{"compound": "Na3Ag(PO4)2", "space_group": "#12", "method": "r²SCAN", "largest atomic moment [μB]": 0.72, "magnetisation [T]": 0.00, "lead of parallel spins over the best other order [meV per magnetic atom]": -40}
{"compound": "Mn2SnO6", "space_group": "#136", "method": "r2SCAN+rVV10", "largest atomic moment [μB]": 2.45, "magnetisation [T]": 0.00, "lead of parallel spins over the best other order [meV per magnetic atom]": -43}
{"compound": "spiroffite (Mn2Te3O8)", "method": "r2SCAN+U", "largest atomic moment [μB]": 4.17, "magnetisation [T]": 0.00, "lead of parallel spins over the best other order [meV per magnetic atom]": -11}
{"compound": "lacunar spinel GaV4S8", "space_group": "#216", "observed": "saturation moment per atom = 0.062 μB; GaV4S8 (R3m): ordered moment = 0.3 μB (for V, the larger of two sites' moments, at 1.5 K, by neutron diffraction, on a powder)", "method": "GGA-PBE", "largest atomic moment [μB]": 1.06, "magnetisation [T]": 0.25, "size of the spin polarisation at Fermi level [%]": 99, "lead of parallel spins over the best other order [meV per magnetic atom]": 4}
{"compound": "UPdAs", "space_group": "P-3m1", "method": "r²SCAN", "largest atomic moment [μB]": 2.61, "size of the spin polarisation at Fermi level [%]": 99}
{"compound": "NiMn2O4", "space_group": "#74", "observed": "NiMn2O4 (spinel, Fd-3m): saturation moment per atom = 0.25 μB", "method": "r2SCAN+rVV10", "largest atomic moment [μB]": 3.75, "magnetisation [T]": 0.97, "lead of parallel spins over the best other order [meV per magnetic atom]": -82}
{"compound": "ZnMn4Fe2O7", "space_group": "#5", "method": "r2SCAN+U", "largest atomic moment [μB]": 4.21, "magnetisation [T]": 0.00, "lead of parallel spins over the best other order [meV per magnetic atom]": -46}
{"compound": "RbCuCl3", "space_group": "#140", "method": "r²SCAN", "largest atomic moment [μB]": 0.43, "magnetisation [T]": 0.00, "lead of parallel spins over the best other order [meV per magnetic atom]": -45.5}